DFT results

| formula | symmetry | case | theory | remark | average volume per atom [Å3/atom] | expt. |
|---|---|---|---|---|---|---|
| orthorhombic H$_{2}$INaS | Pmma, #51 | - | HSE06 | - | 25.0 | - |
| rhombohedral CNTiV | R3m, #160 | at 2.5 GPa | HISS | - | 8.9 | - |
| monoclinic P$_{6}$SiSn$_{5}$ | Cm, #8 | - | r2SCAN+rVV10 | - | 25.6 | - |
| cubic RuTiV$_{2}$ | F$\bar{4}$3m, #216 | at 9 GPa | AM05 | - | 13.0 | - |
| Ba2CrTaO6 | Fm-3m | - | Hartree-Fock | not the ground state | 13.5 | - |
| monoclinic Cd$_{2}$InNaS$_{3}$Se | Cm, #8 | - | HSE06 | - | 27.0 | - |
| Al4BNSb4 | R3m | - | LDA | - | 22.1 | - |
| hafnium indium carbide MAX phase | - | - | PBEsol | - | 17.2 | - |
| cubic Ag$_{3}$Li | Pm$\bar{3}$m, #221 | - | OFR2 | - | 16.0 | - |
| cubic BN (boron nitride) | F$\bar{4}$3m, #216 | ε_[111] = -1.5%, uniaxial | PBEsol | - | 5.8 | unstrained BN (F-43m): volume 5.91 Å³/atom (diffraction) |
| tetragonal InSb (indium antimonide) | P4$_{2}$/mnm, #136 | - | r2SCAN | - | 37.2 | InSb (F-43m): volume 34.12 Å³/atom (diffraction) |
| rhombohedral N$_{3}$Ta$_{2}$W | R32, #155 | - | PBEsol | - | 10.4 | - |
| tetragonal PtRuSc$_{2}$ | P4/mmm, #123 | (100)-plane biaxial strain: +3% | HSE06 | - | 17.6 | - |
| monoclinic Pt$_{2}$Se$_{8}$SnTi | P2/m, #10 | - | optB88-vdW | - | 23.6 | - |
| tetragonal AgCuIn | I4mm, #107 | - | MS-PBEl | - | 16.7 | - |
| orthorhombic AlCuTiZn | Pmmm, #47 | - | r2SCAN | - | 14.2 | - |
| Hf2TiC3 | I4/mmm | - | BEEF-vdW | - | 11.9 | - |
| tetragonal CuO (cupric oxide) | I4$_{1}$/a, #88 | - | PET-OMAD-S (machine-learned potential) | - | 9.8 | CuO (C2/c): volume 10.13 Å³/atom (diffraction) |
| tetragonal ordered Rb$_{0.5}$Na$_{0.5}$InSi | P4mm, #99 | - | PBEsol | - | 27.7 | - |
| tetragonal Cu$_{3}$SbSe$_{4}$ | I$\bar{4}$2m, #121 | - | PBEsol | - | 22.1 | volume 22.59 Å³/atom (diffraction) |
| Cu2Ag2SnSb | P4mm | - | OFR2 | - | 17.8 | - |
| hexagonal-diamond germanium | P6$_{3}$/mmc, #194 | (11$\bar{2}$0)-plane biaxial strain: +1.2% | AM05 | - | 23.6 | unstrained Ge (Fd-3m): volume 22.63 Å³/atom (298 K, diffraction) |
| half-Heusler PdSnTi | - | - | r2SCAN | - | 19.6 | - |
| monoclinic ordered Zn$_{0.5}$Cd$_{0.5}$Se | Cm, #8 | - | PBEsol | - | 25.1 | - |
| trigonal CdMgO$_{3}$Zn | P3m1, #156 | ε_[1$\bar{1}$00] = -0.75%, uniaxial | r2SCAN-L | - | 13.3 | - |
| tetragonal AuInTe$_{2}$ | I$\bar{4}$2d, #122 | - | r2SCAN | - | 33.4 | - |
| monoclinic Ag$_{2}$GeSeTe$_{3}$Zn | Cm, #8 | - | PBEsol | - | 28.3 | - |
| Ag2SbAlSe4 | I-4 | - | PET-OMat-S (machine-learned potential) | - | 28.4 | - |
| trigonal Se$_{6}$TaTiZr | P3m1, #156 | - | vdW-DF3-opt2 | - | 22.5 | - |
| orthorhombic Au$_{2}$LaPt$_{3}$ | Cmmm, #65 | - | BEEF-vdW | - | 20.5 | - |
| orthorhombic AgBaS$_{2}$SeY | Cmcm, #63 | - | r2SCAN+rVV10+SOC | - | 25.2 | - |
| orthorhombic ordered Al$_{0.25}$In$_{0.25}$Ga$_{0.5}$As$_{0.75}$Sb$_{0.25}$ | Amm2, #38 | (001)-plane biaxial strain: +3% | HSE06 | - | 26.6 | - |